When BiIn3Te2 (I4/mmm) is calculated with Boltzmann equation in r2SCAN+rVV10, the r2SCAN BTE coherent share of κ_lat at 300 K is 6.36 % and the mean ratio of phonon line width to phonon frequency at 300 K (DFT-BTE, r2SCAN) is 3.70 %.
We ran r2SCAN+rVV10, from the elastic constants on rock-salt CaTe (Fm-3m) and found that its compressional wave speed in the polycrystal is 4.24 km/s, its polycrystalline transverse sound velocity is 2.51 km/s and its Debye characteristic temperature from elastic data is 258 K.
When Nd2GeBr2 (P-3m1) is calculated with HSE06 hybrid DFT (remark: 4f levels left out), the calculated energy band gap is 0.42 eV.
We ran the Bethe-Salpeter equation (on r2SCAN's bands, from G0W0's gap) on tetragonal BaTiO3 (P4mm) and found that its calculated E_opt (lowest bright exciton, QP gap from G0W0) is 3.62 eV.
When Li1 Mn1 Ni1 O4 (Imma) is calculated with Boltzmann equation in r2SCAN+U (remark: without scattering by spins), the κL,max/κL,min at 300 K from the r²SCAN+U phonon BTE is 1.44, the smallest principal value of the lattice thermal conductivity tensor at 300 K from the Boltzmann transport equation with r²SCAN+U is 16.45 W/mK, the directionally averaged κL at 300 K (BTE, r2SCAN+U) is 20.33 W/mK and the r2SCAN+U direction-averaged lattice thermal conductivity κL for 20 nm grains at 300 K is 6.39 W/mK.
We ran r2SCAN meta-GGA on Cr4 Cu1 Fe1 Se8 (F-43m) and found that its bulk elastic modulus is 78 GPa.
We ran r2SCAN meta-GGA on the (211) surface of Ga3 Y1 (Pm-3m) and found that its vacuum work function is 3.81 eV.
We ran HSE06 hybrid DFT on Ba1 Ca2 O3 (P-3m1) (temperature: 300) and found that its lattice thermal cond. κ_latt ∥ c (T = 300 K, HSE06, Boltzmann eq.) is 3.28 W/mK.
We ran r2SCAN+rVV10 on the (001) surface of ordered SnSe0.5S0.5 (P21/m) and found that its surface formation energy is 0.26 J/m².
We ran r2SCAN+U on CuFeO3 (R-3) and found that its calculated energy band gap is 0.73 eV.
We ran PET-MAD, anharmonic (SCPH), on a structure that the potential relaxed and DFT didn't on Ag1 In1 S1 Se1 (I212121) (temperature: 300) and found that its anharmonicity measure σ^A at 300 K without zero-point motion (SCPH, machine-learned potential) is 0.31.
When Cu1 In5 Se8 (P-42m) is calculated with Boltzmann equation in r2SCAN, the r2SCAN BTE coherent share of κ_lat at 300 K is 2.99 %, the lattice thermal conductivity anisotropy ratio κ_max/κ_min at 300 K (BTE, r2SCAN) is 1.14, the κ_lat along the lowest-conductivity axis (T = 300 K, BTE, r²SCAN) is 3.26 W/mK, the mean ratio of phonon line width to phonon frequency at 300 K (DFT-BTE, r2SCAN) is 1.40 % and the Tr(κL)/3 (r2SCAN, T = 300 K) is 3.56 W/mK.
We ran HSE06 hybrid DFT on Cu2 Hg1 S1 Si1 Te3 (Cm) and found that its calculated energy band gap is 0.79 eV.
When As1 Cu2 O7 V1 (Cm) is calculated with harmonic phonons (r2SCAN+U, with PBEsol+U's Born charges), the lowest optical phonon frequency at Γ from r2SCAN+U (negative if imaginary) is 38 cm^-1, the mean phonon wavenumber at the r²SCAN+U level is 385 cm^-1, the r2SCAN+U ZPE is 71.5 meV/atom, the highest r2SCAN+U phonon frequency is 1020 cm^-1 and the CV/V (r2SCAN+U, harmonic, T = 298 K) is 2.463 MJ/(m³·K).
We ran r2SCAN+rVV10 on Sc2(SeO3)2(SeO4) (P21/c) and found that its electron DOS mass is 6.84 m_e, its density of states effective mass of holes mdh is 6.94 m_e, its minimum energy separation to the next conduction band for states near the CBM is 0.00 eV, its minimum directional electron effective mass is 3.55 m_e, its m*e along the heaviest axis is 13.17 m_e and its abs(Ec↑ − Ec↓) is 0.00 eV.
Measurements on Pb1 S1 (Fm-3m) find a volume of 26.06 Å³/atom (250 K, diffraction). We ran r2SCAN+rVV10 on Pb1 S1 (Pnma) and found that its mean atomic volume is 26.2 Å³ per atom.
When Mg2HgF6 (P-31m) is calculated with r2SCAN, of the electrons alone, at long wavelengths, the birefringence Δn is 0.005 and the optical refractive index is 1.525.
We ran DFT (PBEsol) on the (130) surface of YGe3 (Cmcm) and found that its vacuum work function is 3.98 eV.
When BaCdO2 (Pnma) is calculated with r2SCAN, of the electrons alone, at long wavelengths, the birefringence Δn is 0.023 and the optical refractive index is 2.157.
We ran r2SCANh on ordered Ga1.5Al0.5O3 (R-3) and found that its total (electronic + ionic) dielectric constant is 12.7.
We ran r2SCAN meta-GGA on Ca1 N6 (Fddd) and found that its Debye sound velocity is 3.72 km/s, its maximum speed of sound in any direction is 7.54 km/s, its speed of the slowest acoustic mode in its slowest direction is 2.79 km/s, its polycrystalline specific acoustic impedance ρv_L is 13.9 MRayl and its amorphous limit of the lattice thermal conductivity at 300 K from the Cahill model is 1.10 W/mK.
We ran r2SCAN meta-GGA on C2 O1 Zr4 (C2/m) and found that its volumetric mass density is 6.61 g/cm3, its decomposition energy (negative if stable) is 55 meV/atom, its atomisation energy per atom is 7.26 eV atom⁻¹ and its N(EF) is 0.35 per eV per atom.
When the (010) surface of Be1 Hg2 Te3 (Cmc21) is calculated with r2SCAN meta-GGA, the surface formation energy is 0.18 J/m².
When the (001) surface of Ge1 Hf1 Te3 (Pnma) is calculated with r2SCAN meta-GGA, the surface formation energy is 0.04 J/m².
We ran r2SCAN meta-GGA on Ga1 Lu1 Pd1 (Pnma) and found that its calculated energy band gap is 0.00 eV.
When N1 Ti2 Zr1 (Cmmm) is calculated with r2SCAN meta-GGA, the G is 96 GPa and the E-modulus is 238 GPa.
We ran HSE06 with spin-orbit coupling where it matters, over all directions on InGeTe3 (R-3) (carriers: electrons) and found that its electron effective mass m* is 0.15 m_e.
When In1 S6 Sc3 (C2/c) (temperature: 900, bands: hse06, carriers: holes, doping: 19) is calculated with strained cells' levels (r2SCAN, without spin-orbit coupling), the deformation potential E_def of the valence band is 1.1 eV.
We ran r2SCANh on LiSO3Cl (C2/m) and found that its total (electronic + ionic) dielectric constant is 3.6.
We ran r2SCAN meta-GGA on Nb2CH (P3m1) and found that its calculated energy band gap is 0.00 eV.
When O12 Y4 Zr3 (P1) is calculated with HSE06 hybrid DFT, the mean atomic volume is 13.2 Å³ per atom.
When Al1 O4 Pt1 (I41md) is calculated with r2SCAN meta-GGA, the E_f is -1.68 eV atom⁻¹.